First-principles data

[PET-MAD-S 1.6 (machine-learned potential)] Cs2SrCaBr6 [Fm-3m, No. 225]: lowest optical phonon at the zone centre (negative if imaginary) = -27.46 cm⁻¹
[PBEsol+DMFT] TiCoBi [F-43m, No. 216]: computed band gap = 0.8 eV
[HSE06] Li2SnGeSe3S [Cm], +1.6% biaxial strain in the (100) plane: computed smallest direct gap = 2.293 eV
[PBEsol] SnSi2Ge3 [Imm2, No. 44]: computed band gap = 0.2 eV
[rMS-RPBEl] NaICl2 [C2/c, No. 15]: formation energy = -0.9 eV per atom
[HSE06] VSi2 [P6222], on the lattice of HfSi2: density of states within about 0.2 eV of the Fermi level = 0.442 states/eV per atom
[GW (G0W0@r2SCAN)] CaO2 [C2/c, No. 15], -1.5% biaxial strain in the (001) plane: computed smallest direct gap = 6.262 eV
[SCAN+rVV10] RbKO2 [C2/c, No. 15] (remark: doubtful): hole mass (harmonic mean over directions) = 7.503 m_e
[PBEsol] La2AgAuIn2Ga4 [C2], -1.6% biaxial strain in the (001) plane: volume = 21 Å³ per atom
[HSE06] BaNb2O6 [C2/m], -2.4% uniaxial strain along [001]: computed band gap = 5.0 eV; vs experiment: unstrained BaNb2O6 (C2221): band gap = 3.84 eV (powder, diffuse reflectance)
[HSE06] WMoC2 [Pmm2, No. 25]: volume = 10 Å³ per atom
[r2SCAN+rVV10] HfPt2S6 [C2/m]: lattice constant a = 11.77 Å, lattice constant b = 3.566 Å, lattice constant c = 9.873 Å, density = 6.820 g/cm³, mean distance to the nearest neighbour = 2.408 Å, β of the conventional cell = 116.6 °
[PBEsol] Ru3LiSi2 [P4/mmm, No. 123]: formation energy = -0.4 eV per atom
[r2SCAN+rVV10] Ca2CoO3 [P-3m1] (remark: doubtful: the run may have ended in a false, metastable or unconverged electronic or spin state): density of states within about 0.2 eV of the Fermi level = 0.847 states/eV per atom, spin polarisation near the Fermi level = -100 %
[HSE06] YSbSe [I4/mmm]: computed band gap = 0.0 eV
[optB88-vdW] KIrS2 [R-3m, No. 166]: bulk modulus = 75 GPa
[PET-OMat-S (machine-learned potential)] Ta2Nb2MoP5 [P-6m2]: lowest optical phonon at the zone centre (negative if imaginary) = 82.37 cm⁻¹
[v2-sregTM] TaCuSe2 [P63mc]: computed band gap = 0.0 eV
[PET-MAD-S 1.6 (machine-learned potential)] CuAu-I GaAlAs2, at 8 GPa: volume = 21 Å³ per atom
[r2SCAN] Ti6Ga2C [P4/mmm, No. 123], -2% uniaxial strain along [001]: lattice constant a = 4.151 Å, lattice constant c = 7.819 Å, density = 5.407 g/cm³, mean distance to the nearest neighbour = 2.401 Å, shortest distance from C to its first shell of neighbours = 2.075 Å, longest distance from C to its first shell of neighbours = 2.092 Å
[HSE06] SrAlSi [P4/nmm, No. 129]: density of states within about 0.2 eV of the Fermi level = 0.594 states/eV per atom
[r2SCAN] Cd2Mn3SSe4 [R3m, No. 160] (remark: not the ground state): magnetic moment = 1.5 μB per atom
[PBEsol] Ti2Pt3 [C2/m, No. 12] (remark: without LO-TO splitting): highest zone-center phonon = 285 cm⁻¹
[r2SCAN] CaPdRuGe2 [I-4m2, No. 119]: volume = 18 Å³ per atom